DFT results

SOGGA run on Ca6Mg2C (Fm-3m) (remark: doubtful) finished: density of states within about 0.2 eV of the Fermi level = 0.963 states/eV per atom
PBEsol run on C49 zirconium disilicide, external pressure of 12 GPa finished: density of states within about 0.2 eV of the Fermi level = 0.189 states/eV per atom
PET-OMAD-S (machine-learned potential) run on Sc₂AlGa (#123) finished: elastic constant C44 = 82.93 GPa, Poisson's ratio (Hill average) = 0.280, longitudinal speed of sound in a polycrystal = 5.577 km/s, transverse speed of sound in a polycrystal = 3.085 km/s, elastic Debye temperature = 387.6 K
vdW-DF3-opt2 run on HgPb₂Br₄ (#12) finished: hole mass (harmonic mean over directions) = 0.342 m_e
PBEsol run on Cd7Se5Te2 (R-3m) (remark: without LO-TO splitting) finished: highest zone-center phonon frequency = 160 cm-1
rVV10 run on Sc₄Se₃SCl₄ (#42), +2% (001) biaxial strain, out-of-plane dimension fixed finished: lowest optical phonon at the zone centre (negative if imaginary) = 78.59 cm⁻¹
r²SCAN+D4 run on Bi₃S₃O₂ (#139), (001) in-plane biaxial strain of +2.4% finished: calculated band gap = 0.52 eV
PBEsol+SOC run on Pt₇Au (#225) (remark: doubtful) finished: density of states within about 0.2 eV of the Fermi level = 1.340 states/eV per atom
LDA run on Bi4Se4Br3Cl (Cm) finished: lowest optical phonon at the zone centre (negative if imaginary) = 22.51 cm⁻¹
PET-OMAD-S (machine-learned potential) run on Ru₂CuAl (#123) finished: volume = 12.8 Å³/atom
HSE06 run on Zr₄PdPt₃Ge₄ (#215) finished: calculated smallest direct gap = 1.294 eV
r²SCAN+D3(BJ)-ATM run on moganite (silicon(IV) oxide) (#15) finished: volume = 12.3 Å³/atom; vs lab value: volume = 12.67 Å³/atom (298 K, diffraction)
HSE06 run on Mg₅OSe₄ (#71) finished: calculated band gap = 2.26 eV
PBEsol run on LaCuBN (#129) finished: volume = 13.2 Å³/atom
r2SCAN run on CaMgTe₂ (#166), -3.6% (0001) biaxial strain, out-of-plane dimension fixed finished: mean distance to the nearest neighbour = 2.970 Å, shortest distance from Te to its first shell of neighbours = 2.927 Å, longest distance from Te to its first shell of neighbours = 3.100 Å
TASK run on InAl₄As₃Bi₂ (#44) finished: hole mass (harmonic mean over directions) = 0.196 m_e
PBEsol run on Mg₃Sc₄Rh (#123) finished: volume = 21.1 Å³/atom
HSE06 run on LaAg₃Au (#44) (remark: doubtful: the cell and its end members may not have kept one structure) finished: energy of mixing from LaAu4 and LaAg4 in the I4/mmm structure = -22.34 meV/atom
HSE06 run on ScRhSi (#189) finished: density of states within about 0.2 eV of the Fermi level = 0.245 states/eV per atom
MACE-MPA-0 (machine-learned potential) run on WVN (P3m1) finished: lowest optical phonon at the zone centre (negative if imaginary) = 89.91 cm⁻¹
HSE06 run on Co₂SiGe₂ (#164) finished: density of states within about 0.2 eV of the Fermi level = 0.262 states/eV per atom
r²SCAN+rVV10 run on NbNi (P4/nmm) finished: density of states within about 0.4 eV of the Fermi level = 0.660 states/eV per atom
r2SCAN run on LaPt2Ag3 (P6/mmm) finished: density of states within about 0.2 eV of the Fermi level = 0.257 states/eV per atom, Drude plasma energy (mean over directions) = 4.550 eV, Drude plasma energy (in the basal plane) = 3.233 eV, Drude plasma energy (along c) = 6.418 eV, resistivity times mean free path, ρλ (mean over directions) = 20.26 10⁻¹⁶ Ω m², resistivity times mean free path, ρλ (in the basal plane) = 35.07 10⁻¹⁶ Ω m²
HSE06 run on In3GaSeS3 (Pm), -3% biaxial strain in the (001) plane, other dimensions held finished: lowest optical phonon at the zone centre (negative if imaginary) = 43.01 cm⁻¹